{"compound": "27R-silicon carbide", "system": "-1% [0001] uniaxial strain", "method": "r2SCAN+D3(BJ)", "calculated electronic band gap [eV]": 2.36, "experiment": "unstrained SiC (3C): band gap 2.3 eV (indirect; same value listed for 0 K and room temperature)"}
{"compound": "NaIrS2", "space_group": "P63/mmc", "method": "HSE06", "calculated electronic band gap [eV]": 1.99}
{"compound": "AlPS₂Se₂", "space_group": "P1, #1", "method": "HSE06", "calculated electronic band gap [eV]": 2.76}
{"compound": "gamma-silicon nitride", "system": "shear strain of +5.4% between the [001] and [110] directions", "method": "LDA", "calculated electronic band gap [eV]": 2.61, "experiment": "unstrained Si3N4 (c (cubic), Fd-3m): band gap 4.8 eV"}
{"compound": "V₄ZnGeC₂", "space_group": "P-6m2, #187", "method": "HSE06", "calculated electronic band gap [eV]": 0.00}
{"compound": "Ir4Tl4AlB", "space_group": "C2/m", "method": "vdW-DF-cx", "calculated electronic band gap [eV]": 0.00}
{"compound": "skippenite (Bi2Se2Te)", "space_group": "R-3m", "system": "+1.2% shear strain between [1-100] and [11-20]", "method": "DD-r2SCANH", "calculated electronic band gap [eV]": 1.20, "experiment": "unstrained Bi2Se2Te (alloy, R-3m): band gap 0.25 eV (ARPES at 10-80 K)"}
{"compound": "HfZrMoZn", "space_group": "P4mm", "method": "vdW-DF3-opt2", "calculated electronic band gap [eV]": 0.00}
{"compound": "SrPbAlTaO₆", "space_group": "F-43m, #216", "method": "WC", "calculated electronic band gap [eV]": 3.36}
{"compound": "Cd₂ZnSeTe₂", "space_group": "I-4m2, #119", "system": "same cell size and shape as Hg₂ZnSeTe₂", "method": "HSE06", "calculated electronic band gap [eV]": 1.47}
{"compound": "Hf2AlSiGe", "space_group": "Imm2", "method": "HSE06", "calculated electronic band gap [eV]": 0.00}
{"compound": "ScRuSi", "space_group": "P-62m", "method": "HSEsol", "calculated electronic band gap [eV]": 0.00, "experiment": "ScRuSi (Pnma): band gap 0 eV (a metal, no gap)"}
{"compound": "SrYPt₂Zn₂ intermetallic", "space_group": "P-3m1, #164", "method": "HSE06", "calculated electronic band gap [eV]": 0.00}
{"compound": "TiAu₂ intermetallic", "space_group": "I4/mmm, #139", "method": "HSE06", "calculated electronic band gap [eV]": 0.00}
{"compound": "zirconium silver oxide (ZrAg₅O₃)", "space_group": "P31m, #157", "method": "HSE06", "calculated electronic band gap [eV]": 0.00}
{"compound": "wurtzite CdSe", "space_group": "P63mc", "system": "at 2 GPa", "method": "r2SCAN", "calculated electronic band gap [eV]": 1.17, "experiment": "CdSe (P63mc) at ambient pressure: band gap 1.7 eV (bulk)"}
{"compound": "ordered CaAl₁.₅In₀.₅O₄", "space_group": "Pm, #6", "method": "HSE06", "calculated electronic band gap [eV]": 5.22}
{"compound": "Ba₂SrNa intermetallic", "space_group": "P4mm, #99", "system": "same cell size and shape as Ba₂SrCa", "method": "HISS", "calculated electronic band gap [eV]": 0.00}
{"compound": "ordered K₃AuI₀.₅Br₁.₅", "space_group": "C2, #5", "method": "HISS", "calculated electronic band gap [eV]": 3.85}
{"compound": "TiTaAl₆ intermetallic", "space_group": "C2/m, #12", "method": "LDA", "calculated electronic band gap [eV]": 0.00}
{"compound": "yttrium gallium hydride (YGaH₆)", "space_group": "R-3m, #166", "system": "-1% (0001) biaxial strain", "method": "HSE06", "calculated electronic band gap [eV]": 0.00}
{"compound": "CdY₄Zn₂Al intermetallic", "space_group": "R-3m, #166", "method": "HISS", "calculated electronic band gap [eV]": 0.00}
{"compound": "zinc sulfide", "space_group": "P3m1, #156", "system": "-0.5% (10-10) biaxial strain", "method": "r2SCAN", "calculated electronic band gap [eV]": 2.76, "experiment": "unstrained ZnS (zincblende, F-43m): band gap 3.68 eV (300 K)"}
{"compound": "AuPt2", "space_group": "C2/m", "system": "on the lattice of AuCu2", "method": "r2SCAN", "remark": "doubtful", "calculated electronic band gap [eV]": 0.00}
{"compound": "YScAg₄ intermetallic", "space_group": "C2/m, #12", "method": "r2SCAN+SOC", "calculated electronic band gap [eV]": 0.00}
{"compound": "BiPO4", "space_group": "Cmcm", "method": "DD-r2SCANH", "calculated electronic band gap [eV]": 6.38, "experiment": "BiPO4 (phase not stated): optical gap 4.2 eV (Tauc-type extrapolation, hydrothermal powder, UV-Vis diffuse reflectance)"}
{"compound": "cadmium scandium selenide (CdSc₂Se₄)", "space_group": "P-42m, #111", "system": "same cell size and shape as CdGa₂Se₄", "method": "DD-r2SCANH", "calculated electronic band gap [eV]": 2.87}
{"compound": "cadmium bromide", "space_group": "P3m1, #156", "method": "HSE06", "calculated electronic band gap [eV]": 3.81, "experiment": "CdBr2 (R-3m): band gap 4.5 eV"}
{"compound": "Hf2SnSTeSe4", "space_group": "P1", "method": "HSE06+D3(BJ)", "calculated electronic band gap [eV]": 0.00}
{"compound": "scandium indium nitride (ScIn₂N₃)", "space_group": "P3m1, #156", "system": "under biaxial strain of +2% in the (0001) plane, other dimensions fixed", "method": "DD-RSH-CAM", "calculated electronic band gap [eV]": 1.35}
{"compound": "WRuIr₂ intermetallic", "space_group": "P4/mmm, #123", "method": "PBEsol", "calculated electronic band gap [eV]": 0.00}
{"compound": "AlGa₂P₂Sb", "space_group": "Cm, #8", "system": "+2% (100) biaxial strain", "method": "TPSSh", "calculated electronic band gap [eV]": 1.37}